formula	space group	system	theory	computed band gap [eV]	experiment
ordered LaZn0.5Cd0.5Si	C2	-	WC	0.00	-
MnRhCl6	C2	freestanding sheet, 1 layer thick	GW (G₀W₀@r²SCAN)	2.57	-
Cs2BaCd2O4	C2/m	(010) face, d_slab = 4.0 Å	SCAN+rVV10	2.02	-
ilmenite-type SnTiO3	R-3	sheet, 1 layer	hybrid DFT (HSE06)	3.31	bulk SnTiO3 (R-3): band gap = 1.82 eV (powder, diffuse reflectance)
Mg5Pt3	I4/mcm	-	HISS	0.00	-
rhombohedral ErOF	-	-	hybrid DFT (HSE06)	6.14	-
K4AgCl5	I4	(100) face, d_slab = 4.8 Å	r²SCAN+D4	3.43	-
BaHfWN4	P21/m	-	hybrid DFT (HSE06)	3.05	-
AuAlS2	R-3m	-	DFT (PBEsol)	1.43	-
Rb2NaMnF6	I4/mmm	(100) face, d_slab = 8.8 Å	DFT (PBEsol)	0.56	-
Mg3Y3Rh2Zn	P-62m	(10-10) face, d_slab = 19.2 Å	hybrid DFT (HSE06)	0.00	-
Fe5Rh3	Im-3m	-	hybrid DFT (HSE06)	0.00	-
ordered Cd0.8Zn0.2Se	I-4	-	v2-sregTM	0.96	-
Sr2SnSb2	P4/mbm	(100) surface, 12.3 Å film	r²SCAN+SOC	0.00	-
LaPt4Al3	C2/m	-	DFT (PBEsol)	0.00	-
Ti2PdN	R-3m	(11-20) face, d_slab = 8.8 Å	hybrid DFT (HSE06)	0.00	-
HfTi2SiC4	P3m1	-	HISS	1.68	-
Hf2PtSi2	P4/mbm	-	DFT-LDA	0.00	-
NiCu2Zn3	P4/mmm	-	hybrid DFT (HSE06)	0.00	-
ScHfTi2Sb2	I4mm	(100) face, d_slab = 5.9 Å	hybrid DFT (HSE06)	0.00	-
AgCu4Zn5	P4/mmm	(110) face, d_slab = 4.0 Å	hybrid DFT (HSE06)	0.00	-
Te2Se	R3m	sheet, 1 layer	HSEsol	1.11	-
YPd2Si2	I4/mmm	-	hybrid DFT (HSE06)	0.00	band gap = 0 eV (a metal, no gap)
Sr4SnPbS6	C2	-	BLYP	2.39	-